DFT results

Calculations on Ga incorporated on the Si sublattice in CePd₂Si₂ (#139) (biaxial ε_∥ = -1.6% on (001), doping level 1/10) with GGA-PBEsol yield a lattice parameter along the a axis of 4.066 Å, a c lattice constant of 10.22 Å, an avg. dopant–NN distance (5 neighbors) of 2.489 Å and a relative change in volume per atom of 0.594 %.
Calculations on K4Mg3NiF12 (Im-3m) with PET-OMat-S+D3(BJ) (machine-learned potential) yield a cell volume per atom of 13.0 A^3/atom.
With DFT-LDA, we obtain for Al-site Ga in tetragonal NbRu<sub>2</sub>Al (P4/mmm, No. 123) (25% Ga doping) a DOS within ~0.4 eV of E<sub>F</sub> of 0.314 states/eV per atom.
Calculations on hexagonal Sr<sub>2</sub>Ag<sub>2</sub>AsPb (P-6m2, No. 187) with GGA-PBE yield a cell volume per atom of 28.7 A^3/atom.
With r²SCAN, we obtain for Zr-site Sc in rhombohedral Zr<sub>3</sub>CN (R-3, No. 148) (on 1 of 18 sublattice sites) a DOS within ~0.4 eV of E<sub>F</sub> of 0.584 states/eV per atom.
Calculations on IrRh4Al5 (P4/m) with GGA-PBEsol yield a lattice parameter along the a axis of 6.654 Å and a c lattice constant of 2.977 Å.
Calculations on monoclinic Ru<sub>2</sub>GeSi (P2<sub>1</sub>, No. 4) with GGA-PBEsol (remark: doubtful: the gap is so narrow that the bands may be crossed or inverted) yield a calculated E<sub>gap</sub> of 0.13 eV. In the lab, RuSi0.5Ge0.5 (alloy, P213) shows a band gap of 0.2 eV (electrical transport).
Calculations on Ni-site Bi in orthorhombic MnNiF<sub>4</sub> (Cmmm, No. 65) (on 1 of 4 sublattice sites) with PBE0 yield a calculated maximum gap around the Fermi energy of 3.204 eV, a calculated highest occupied to lowest unoccupied eigenvalue gap of 1.403 eV, a total spin moment per cell of 15 μ_B and a maximum site-projected spin moment of 4.242 μ_B.
With GGA-PBEsol, we obtain for orthorhombic NbCr<sub>2</sub>Ga (Ama2, No. 40) a formation energy per atom of -0.05 eV atom⁻¹.
Calculations on a 2D slab of rhombohedral Ga<sub>2</sub>TeSe (R3m, No. 160) (2L) with HSE06@PBE yield a calculated lowest direct bandgap of 1.586 eV. In experiments on GaTe0.5Se0.5 (alloy, monoclinic, C2/m), the band gap is 1.8 eV (nanostructure, photoluminescence).
Calculations on orthorhombic NiGaS<sub>2</sub>Br<sub>2</sub> (Pmm2, No. 25) with r²SCAN yield a spin polarization near E<sub>F</sub> of 68.95 %.
With GGA-PBE, we obtain for a (10-10) slab of rhombohedral ZrTaB<sub>2</sub> (R-3m, No. 166) (4.8 Å thin film) a mean distance to the closest neighbouring atom of 2.095 Å, a separation of the film's two opposite outermost atomic planes of 4.239 Å and a smallest interatomic separation of 1.777 Å.
Calculations on trigonal InGaN<sub>2</sub> (P3m1, No. 156) with HSE06@PBE yield a calculated E<sub>gap</sub> of 1.37 eV. When In0.5Ga0.5N (alloy, wurtzite, P63mc) is measured, the band gap is 1.75 eV (film, 295 K, optical absorption).
Calculations on a (110) slab of zinc-blende CdO (10.9 Å thin film) with r2SCAN+D4 yield an electron affinity of 5.23 eV.
With GFN1-xTB (tight binding), we obtain for monoclinic In<sub>4</sub>Ga<sub>6</sub>ScAlN<sub>12</sub> (Cm, No. 8) a cell volume per atom of 13.8 A^3/atom.
With GGA-PBE, we obtain for the (11-20) surface of InAlSb2 (R3m) (4.5 Å film) an E<sub>vac</sub> − E<sub>VBM</sub> of 4.98 eV.
Calculations on a neutral S vacancy (next to 3 Ga) in a sheet of InGaS2 (36-atom cell) with GGA-PBE (remark: doubtful) yield an electron affinity of 4.91 eV.
Calculations on the (0001) surface of SnGe (R-3m) (21.2 Å film, hydrogen-capped) with GGA-PBEsol yield a vacuum work function of 4.46 eV.
With PBE+D3(BJ), we obtain for a 2D slab of monoclinic Bi<sub>3</sub>SbTe<sub>6</sub> (Pm, No. 6) (1-layer-thick film) a mean distance to the closest neighbouring atom of 3.055 Å, a distance between the outermost atomic planes of 7.559 Å, a lattice parameter along the a axis of 4.318 Å and a b-axis length of 7.487 Å.
Calculations on a (10-10) slab of trigonal HfZr<sub>2</sub>N<sub>3</sub> (P-3m1, No. 164) (11.1 Å thin film) with MACE-MPA-0 (machine-learned potential) yield a specific surface energy of 2.31 J/m2.
With MACE-MPA-0 (machine-learned potential), we obtain for the (001) surface of YbTe (Fm-3m) (6.2 Å film) a specific surface energy of 0.39 J/m2.
Calculations on a 2D slab of CrBr<sub>3</sub> with r²SCAN yield an E<sub>vac</sub> − E<sub>VBM</sub> of 6.86 eV.
With GGA-PBE, we obtain for a (101) slab of tetragonal ZnIn<sub>2</sub> (I4/mcm, No. 140) (10.8 Å thin film) a specific surface energy of 0.47 J/m2.
Calculations on a 2D slab of orthorhombic Sb<sub>2</sub>Se<sub>3</sub> (Pnma, No. 62) (2L) with r2SCAN+D3(BJ) yield an E<sub>vac</sub> − E<sub>VBM</sub> of 5.18 eV. In experiments on Sb2Se3 (orthorhombic, Pbnm setting, Pnma), the ionisation energy is 5.13 eV ((100) face, XPS valence band edge and secondary electron cut-off).